MoPb12KS14 (P1) / hybrid DFT (HSE06) / computed E_gap 1.03 eV
GaLa3O6 (Ia-3), no spin / r2SCAN+rVV10 / computed E_gap 1.39 eV
α-PbO2-type SnO2 (Pbcn) / DD-RSH-CAM with spin-orbit coupling / computed E_gap 4.41 eV; vs experiment: SnO2 (Pbcn): band gap = 3.74 eV (film, optical transmission)
Al2AgNaF8 (P2_1/c) / hybrid DFT (HSE06) / computed E_gap 4.71 eV
Ca4Ba3H12BrCl (P-6) / hybrid DFT (HSE06) / computed E_gap 3.75 eV
InGeF7 (P-1) / DFT (r2SCAN) / computed E_gap 4.18 eV
Os2TaTi (Fm-3m) / DFT (r2SCAN) / computed E_gap 0.00 eV
SnZn11Te8Se4 (P1) / r2SCAN+rVV10 / computed E_gap 1.22 eV
Li2WO4 (lithium tungstate) (Fd-3m) / PBE0 / computed E_gap 7.28 eV; vs experiment: Li2WO4 (R-3): optical gap = 3.5 eV (indirect allowed Tauc fit, UV-Vis Kubelka-Munk Tauc plot)
TcAs (P2_13) / hybrid DFT (HSE06) / computed E_gap 1.32 eV
AlGaTb2O6 (P2_1/c) / hybrid DFT (HSE06) (remark: 4f levels left out) / computed E_gap 6.87 eV
BeZnSe2 (Pna2_1) / hybrid DFT (HSE06) / computed E_gap 3.64 eV
Rb2UO2Cl4·2H2O (P-1) / hybrid DFT (HSE06) / computed E_gap 4.25 eV
Al2BaSe4 (Cccm) / evGW0 / computed E_gap 4.99 eV
ilmenite sodium bismuthate / an optimally tuned hybrid with spin-orbit coupling / computed E_gap 3.17 eV; vs experiment: optical gap = 2.6 eV (at an unstated temperature)
WTi3C4 (R-3m) / DFT (r2SCAN) / computed E_gap 0.00 eV
HfLu2S5 (C2/m) / r2SCAN+D4 / computed E_gap 1.77 eV
TcBa2CsO6 (P2_1/c) / hybrid DFT (HSE06) / computed E_gap 2.42 eV
SnGa2CdN4 (I-4) / G0W0 with spin-orbit coupling / computed E_gap 1.41 eV
Y4Ca2O4TeF6 (I4/mmm) / G0W0 with spin-orbit coupling / computed E_gap 2.51 eV
LaNiO3 (Pbcm) / DFT (r2SCAN) / computed E_gap 0.67 eV; vs experiment: LaNiO3 (R-3c): band gap = 0 eV (a metal, no gap)
Sn2Au2Ba (P4/nmm) / DFT (r2SCAN) / computed E_gap 0.00 eV
Cd16PdTe15 (I-43m) / DFT (r2SCAN) / computed E_gap 1.72 eV
perovskite InSmO3 / hybrid DFT (HSE06) (remark: 4f levels left out) / computed E_gap 4.25 eV; vs experiment: optical gap = 4.12 eV (powder, diffuse reflectance)